Computed values

Task: estimate the r²SCAN result for trigonal KDy(SO$_4$)$_2$ [P-3m1] (remark: 4f moments left out).
Answer: net magnetic moment μ 0.00 μB per atom

Task: estimate the r²SCAN result for tetragonal MnCo$_2$Pt [P4/mmm].
Answer: mean atomic volume 13.1 Å^3/atom

Q: What does r²SCAN give for monoclinic ordered Li$_4$Sn$_{0.5}$Si$_{0.5}$ [C2/m]?
A: The mean atomic volume is 16.7 Å^3/atom.

Task: estimate the r²SCAN result for cubic Mn$_3$SnB [Pm-3m].
Answer: maximum atomic magnetic moment μ$_{max}$ 3.22 Bohr magnetons, net magnetization 1.65 T, abs(P(E$_F$)) 24 % and energy change from FM to the most stable non-FM ordering 71 meV per magnetic atom

Q: What does r²SCAN give for hexagonal YNi$_3$Ga$_2$ [P6/mmm]?
A: The mean atomic volume is 14.7 Å^3/atom.
In the lab, YNi3Ga2 (P6/mmm) shows a volume of 14.99 Å³/atom (diffraction).

Task: estimate the PBE result for HoSbTe [P4/nmm] (remark: 4f moments left out).
Answer: net magnetic moment μ 0.00 μB per atom

Q: What does r²SCAN give for trigonal Am$_2$O$_2$(CN$_2$) [P-3m1]?
A: The mass density is 8.71 g/cm³, the decomposition energy (negative if stable) is -64 meV/atom and the crystal binding energy relative to isolated atoms is 5.86 eV atom⁻¹.

Task: estimate the PBE result for hexagonal GdPd$_2$Al$_3$ [P6/mmm].
Answer: maximum atomic magnetic moment μ$_{max}$ 7.00 Bohr magnetons, net magnetization 0.00 T, abs(P(E$_F$)) 0.0 % and energy change from FM to the most stable non-FM ordering -5 meV per magnetic atom

Q: What does r²SCAN give for Cs2PdF5 [P4/mmm]?
A: The formation energy from the elements is -2.38 eV atom⁻¹.

Q: What does r²SCAN give for monoclinic LiAl(SO$_4$)$_2$ [C2/m]?
A: The mass density is 2.90 g/cm³, the decomposition energy (negative if stable) is 18 meV/atom and the crystal binding energy relative to isolated atoms is 4.82 eV atom⁻¹.

Q: What does r²SCAN give for LiCu(CN)2 [P31m]?
A: The mean atomic volume is 12.4 Å^3/atom.

Task: estimate the HSE06 result for triclinic RbAlGe$_2$O$_6$ [P1].
Answer: theoretical lowest direct bandgap 5.34 eV

Q: What does r²SCAN give for MgRhH [P4/mmm]?
A: The net magnetic moment μ is 0.00 μB per atom.

Task: estimate the HSE06 result for tetragonal BaThO$_3$ [I4/mcm].
Answer: mean atomic volume 18.3 Å^3/atom
Measurements on BaThO3 (Pm-3m) find a volume of 17.98 Å³/atom (diffraction).

Task: estimate the r²SCAN result for rhombohedral Lu$_2$W$_3$O$_{12}$ [R32].
Answer: net magnetic moment μ 0.00 μB per atom

Task: estimate the PBEsol, quasi-harmonic to first order result for orthorhombic Cs$_2$Ba$_3$GeCl$_4$ [Immm].
Answer: α$_L$ (directional mean, 300 K, PBEsol) 33.5 10⁻⁶/K, mode-averaged Grüneisen parameter at 300 K calculated with the PBEsol functional 1.75 and thermal pressure coefficient αK_T at 300 K (PBEsol) 1.93 MPa/K